Calculated properties

Formula, Symmetry, System, Theory, Remark, Result, experiment
Cs2ZnGe3S8, P21/c, -, vdW-DF2, it relaxed far from the starting structure, lattice constant a 7.491 Å; lattice constant b 17.668 Å; lattice constant c 15.532 Å; cell angle β 124.45 degrees, -
delta-CsSnI₃, -, -, revPBE, -, lattice constant a 11.584 Å; lattice constant b 4.914 Å; lattice constant c 18.377 Å, "a = 10.35, b = 4.763, c = 17.684 Å (300 K, X-ray diffraction, on the paper's own axes)"
Re₂P (rhenium phosphide), "Pnma, no. 62", -, "PBEsol, at 300 K with vibrations, on the crystal relaxed again in that", -, volume 14 Å³/atom, volume 13.62 Å³/atom (diffraction)
CaB6, Pm-3m, -, PBE+D3, -, volume 10 Å³/atom, volume 10.17 Å³/atom (diffraction)
1T-NiTe₂, -, -, r2SCAN meta-GGA, -, volume 23 Å³/atom, volume 22.94 Å³/atom (diffraction)
Bi6Cu3S10I, Pnma, -, r²SCAN0, -, calculated least direct gap 2.23 eV, -
BiTeI, "P3m1, no. 156", -, r²SCAN+D3, "of the electrons alone, at long wavelengths", refractive index 3.22; birefringence 0.781, -
A15 V₃Si, "Pm3̄n, no. 223", -, PBE+D3, -, bulk modulus 214 GPa, bulk modulus 177 GPa
1T-CrTe2, P-3m1, -, DFT-LDA, -, lattice constant a 3.704 Å; lattice constant c 5.901 Å, "a = 3.782, c = 6.02 Å (single crystal, 120 K, single-crystal X-ray diffraction)"
cubic BaSnO₃, -, -, r2SCAN meta-GGA, -, formation energy -2.5 eV/atom, -
CsOH, Cmc21, -, r2SCAN meta-GGA, -, volume 19 Å³/atom, -
SbSeI, "Pnma, no. 62", -, B3LYP, it relaxed far from the starting structure, volume 45 Å³/atom, volume 31.15 Å³/atom (diffraction)
pyrochlore La₂Hf₂O₇, -, -, vdW-DF3-opt2, without LO-TO splitting, highest zone-center phonon 751 cm-1, "highest zone-centre phonon 755 cm⁻¹ (pyrochlore, powder, highest Raman-active mode, F2g, Raman spectroscopy)"
In4(P2S6)3, P21/c, -, r2SCAN meta-GGA, -, cohesive energy 3.44 eV per atom, -
AuCu3-type LaPd₃, -, -, AM05, -, volume 18 Å³/atom, volume 18.89 Å³/atom (diffraction)
magnetoplumbite (PbFe₁₂O₁₉), -, -, BLYP, -, formation energy -1.4 eV/atom, -
manganosite (MnO), -, using the r2SCAN+U-optimized structure, PBEsol with its own U and V, -, spin moment of Mn 4.26 μB, "ordered moment 4.55 μB (rhombohedrally distorted rocksalt, antiferromagnetic, for Mn, 7.7 K, neutron powder diffraction)"
double perovskite Ca₃WO₆, -, -, SCAN, -, volume 13 Å³/atom, volume 12.91 Å³/atom (diffraction)
TlAgTe₂ (thallium silver telluride), "I4̄m2, no. 119", -, revPBE, -, lattice constant a 3.626 Å; lattice constant c 19.167 Å, "a = 3.92, c = 15.22 Å (298 K)"
KCl (potassium chloride), -, -, PBE+D3, -, formation energy -2.1 eV/atom, formation enthalpy -436.5 kJ/mol (298 K)
Li₂GeO₃, "Cmc2₁, no. 36", -, r²SCAN+D4, without LO-TO splitting, highest zone-center phonon 814 cm-1, -
NaH (sodium hydride), "Fm3̄m, no. 225", -, B3LYP, -, calculated band gap 5.5 eV, -
AlTi4N3, P63/mmc, -, revPBE, -, lattice constant a 3.007 Å; lattice constant c 23.588 Å, "a = 2.991, c = 23.4 Å (hexagonal)"
L21 Ni₂TaAl, -, -, LAK, -, formation energy -0.4 eV/atom, -